Computed values

We ran PBEsol0 on KCs3Se2 (space group #115) and found that its theoretical band gap E_g is 3.14 eV. When HfPtPdCu (space group I-4m2) (+0.8% biaxial strain in the (001) plane) is calculated with MACE-MPA-0 (machine-learned potential) (remark: without LO-TO splitting), the highest Γ-point phonon frequency is 165 cm-1. We ran HSE06 on PdHf5 (space group #123) and found that its mean atomic volume is 21.3 Å3/atom. Experiment gives unstrained AlN (P63mc) a volume of 10.43 Å³/atom (diffraction). We ran r²SCAN on 3C-AlN (ε_[001] = +3%, uniaxial) and found that its mean atomic volume is 10.5 Å3/atom. When Cd3Mg3Se2Te4 (space group #156) ((0001) biaxial strain, ε = -0.5%) is calculated with GW (G0W0 from r2SCAN), the theoretical band gap E_g is 2.03 eV. We ran r²SCAN on In2Au2Ag (space group P-3m1) and found that its ΔH_f is -0.22 eV/atom. We ran r2SCAN+D3(BJ) on Li2KSbSe4 (space group #121) and found that its ΔH_f is -0.96 eV/atom. When BiCu2LaO2S2 (space group #99) is calculated with LDA (remark: without LO-TO splitting), the highest Γ-point phonon frequency is 462 cm-1. When AgCd (space group #166) is calculated with HISS (remark: doubtful), the average Fermi velocity is 14.87 10⁵ m/s. We ran MS2 on GaAgHf (space group #187) and found that its theoretical band gap E_g is 0.00 eV. We ran AK13 on Li2Be2PAs (space group P4mm) and found that its electron effective mass is 0.37 mₑ. When AgNaS (space group #216) is calculated with PBEsol+D3(BJ), the ΔH_f is -0.60 eV/atom. We ran GGA-PBEsol on TaP (space group #109) ((001) biaxial strain, ε = +0.8%) and found that its minimum optical phonon frequency ω_min at the Γ point (imaginary modes negative) is 142.3 cm-1. When Ni4Ca2SrBaSi4 (space group #107) is calculated with r²SCAN, the density is 4.024 g/cm3, the ⟨d_NN⟩ is 2.573 Å, the unit-cell parameter a is 5.665 Å, the unit-cell edge length c is 16.77 Å, the average nearest-neighbor distance around Ba (CN = 8) is 3.407 Å and the average nearest-neighbor distance around Sr (CN = 8) is 3.244 Å. When BiNi2 (space group #227) is calculated with SevenNet-0 (machine-learned potential), the ΔH_f is 0.21 eV/atom. When GaSr2Si3 (space group #25) is calculated with HSE06, the ΔH_f is -0.38 eV/atom. When AlBiF6 (space group #148) (pressure: 16 GPa) is calculated with r²SCAN, the minimum optical phonon frequency ω_min at the Γ point (imaginary modes negative) is 75.46 cm-1. We ran r2SCAN+SOC on ZnZr2 (space group #12) (lattice parameters set to Zr2Au values) and found that its electronic density of states near the Fermi level (within about 0.4 eV) is 0.839 states/eV per atom. We ran MS2 on Al3As2Sb (space group #156) and found that its mean atomic volume is 25.0 Å3/atom. When VTa (space group #129) (superlattice, 4/4 stacking) is calculated with PET-OMAD-S (machine-learned potential), the mean atomic volume is 15.4 Å3/atom. When AlTi4Mg3 (space group #123) is calculated with mBEEF, the ΔH_f is 0.11 eV/atom. When SrBaO4 (space group #65) is calculated with LDA, the static dielectric constant κ is 19.1. When IrBaSiO6 (space group #149) (ε_[11-20] = +1%, uniaxial) is calculated with HSE06, the largest local spin magnetic moment μ_spin is 1.357 Bohr magnetons, the strain energy per atom is 0.741 meV/atom and the tension-positive uniaxial stress is 1.737 GPa. When Al4S4TeSe (space group #8) ((100) biaxial strain, ε = -1.5%) is calculated with HSE06+D3(BJ), the minimum optical phonon frequency ω_min at the Γ point (imaginary modes negative) is 55.69 cm-1. We ran r²SCAN on KNa2Sc3Se6 (space group Cm) (remark: doubtful) and found that its electron effective mass is 0.86 mₑ. We ran vdW-DF-cx on GaAg2SrSi (space group #107) and found that its ΔH_f is -0.36 eV/atom. We ran optB88-vdW on SnTeH2 (space group #166) and found that its ΔH_f is 0.40 eV/atom. When KFrBr2 (space group #166) (lattice parameters set to FrKCl2 values) is calculated with GGA-PBEsol, the static dielectric constant κ is 4.9. We ran GGA-PBEsol on Hg5S2SeTe2 (space group #119) (remark: metallic, and in good metals electrons carry most of the heat; the lattice part leaves out scattering by electrons, so may be too high) and found that its minimum optical phonon frequency ω_min at the Γ point (imaginary modes negative) is 12.19 cm-1, its average lattice thermal conductivity at 300 K is 0.498 W/m-K, its lattice thermal conductivity κ_⊥ (normal to c) at 300 K is 0.541 W/m-K and its mean κ_lat of the monoisotopic crystal at T = 300 K is 0.499 W/m-K. We ran GGA-PBEsol on In4P3Sb (space group #25) and found that its ΔH_f is -0.15 eV/atom. Measurements on Ca3N2 (α, anti-bixbyite, Ia-3) find a band gap of 1.55 eV. When Ca3N2 (space group #167) is calculated with HSE06, the theoretical band gap E_g is 1.72 eV. When Zn3V (space group #69) is calculated with GGA-PBEsol, the electronic density of states near the Fermi level (within about 0.4 eV) is 0.729 states/eV per atom, the electron spin polarization in an energy window around E_F is 57.23 %, the highest Γ-point phonon frequency of the simulation cell is 259.3 cm-1 and the largest local spin magnetic moment μ_spin is 2.007 Bohr magnetons.